DFT results

GW (G0W0 from PBE) predicts that SiC7 in P-43m has a theoretical direct gap E_g,dir of 3.993 eV.
DFT (PBE) predicts that Hf1 O8 Ti3 in No. 115 has a theoretical direct gap E_g,dir of 2.419 eV.
DFT (PBE) gives O8 Sn1 Ti2 Zr1 in No. 82 (+2.4% [001] uniaxial strain, lateral dimensions fixed) a theoretical direct gap E_g,dir of 2.384 eV.
HSE06+D3(BJ) predicts that As1 Bi1 Rb6 in No. 123 (pressurized to 3 GPa) has a theoretical direct gap E_g,dir of 1.164 eV.
PBE0 predicts that Ga1 In1 N4 Sc2 in No. 11 ((001) in-plane biaxial strain of -0.8%) has a theoretical direct gap E_g,dir of 3.289 eV.
DFT (r2SCAN) gives a sheet of Sn2S3Se (+6% uniaxial strain along a shortest lattice vector, other dimensions held) a theoretical direct gap E_g,dir of 1.433 eV.
HSE06@PBE predicts that an atomically thin sheet of S3 Se1 Zr2 has a theoretical direct gap E_g,dir of 1.912 eV.
DFT (PBEsol) gives Ba2ZrTiO6 in P4/mmm (+2.4% uniaxial strain along [110]) a theoretical direct gap E_g,dir of 1.878 eV.
HSE06@PBE predicts that Cl8 Hf1 Zr1 in No. 2 ((100) in-plane biaxial strain of -1.2%) has a theoretical direct gap E_g,dir of 5.216 eV.
hybrid DFT (HSE06) gives Mn2 O7 Ta2 in No. 227 (alternating spin-up and spin-down (001) planes) a theoretical direct gap E_g,dir of 3.881 eV and a highest spin magnetic moment among all atomic sites of 4.633 μB.
DFT (LDA) predicts that WSeTe in P-6m2 (-1% biaxial strain in the (0001) plane) has a theoretical direct gap E_g,dir of 0.777 eV.
DFT (PBE) predicts that an atomically thin sheet of In1 Se1 has a theoretical direct gap E_g,dir of 1.463 eV.
PBE0@PBE gives Mo1 O6 W1 in No. 103 (-2.25% (001) biaxial strain, out-of-plane dimension fixed) a theoretical direct gap E_g,dir of 3.236 eV.
HSE06@PBE predicts that an atomically thin sheet of Mo1 S1 Te1 (biaxial strain ε_∥ = +1%) has a theoretical direct gap E_g,dir of 1.866 eV.
PBE0 gives fluorite-type MgF2 (pressurized to 4 GPa) a theoretical direct gap E_g,dir of 10.44 eV. Measurements on MgF2 (P42/mnm) at ambient pressure find a band gap of 12.2 eV.
optB88-vdW gives S1 Se1 W1 in No. 187 (pressurized to 1.5 GPa) a theoretical direct gap E_g,dir of 1.439 eV. As measured, S1 Se1 W1 (alloy, P63/mmc) has an optical gap of 1.77 eV (1 layer, micro-photoluminescence peak).
HSE06@PBE predicts that wurtzite AlN in P63mc (-1.5% uniaxial strain along [11-20]) has a theoretical direct gap E_g,dir of 5.652 eV. In experiments on unstrained AlN (wurtzite, P63mc), the band gap is 6.0 eV (300 K).
DFT (PBE) gives Ca1 O6 Pb1 Zr2 in No. 25 a theoretical direct gap E_g,dir of 3.294 eV.
GFN1-xTB (tight binding) predicts that 3C-SiC in F-43m (-1.5% biaxial strain in the (111) plane) has a theoretical direct gap E_g,dir of 3.778 eV. Measurements on unstrained SiC (cubic, F-43m) find a smallest direct gap of 6.0 eV (300 K).
B3PW91 gives cubic perovskite PbSnO3 in Pm-3m a theoretical direct gap E_g,dir of 4.149 eV. In experiments on PbSnO3 (Fd-3m), the band gap is 2.8 eV (powder, UV-vis diffuse reflectance).
r2SCAN0 gives Ge5 Si1 in No. 44 a theoretical direct gap E_g,dir of 2.130 eV.
DFT (r2SCAN) gives Ge5 Sn3 in No. 6 (sheared by +4.5% between the [100] and [010] axes) (remark: doubtful: the gap is so narrow that the bands may be crossed or inverted) a theoretical direct gap E_g,dir of 0.234 eV.
HSE06@PBE predicts that Cs2 Ge1 I6 Sn1 in No. 83 has a theoretical direct gap E_g,dir of 0.659 eV. In experiments on Cs2 Ge1 I6 Sn1 (alloy, R3m), the band gap is 1.5 eV (film, optical absorption).
PBEsol0 gives S1 Se1 Zn2 in No. 156 a theoretical direct gap E_g,dir of 3.047 eV.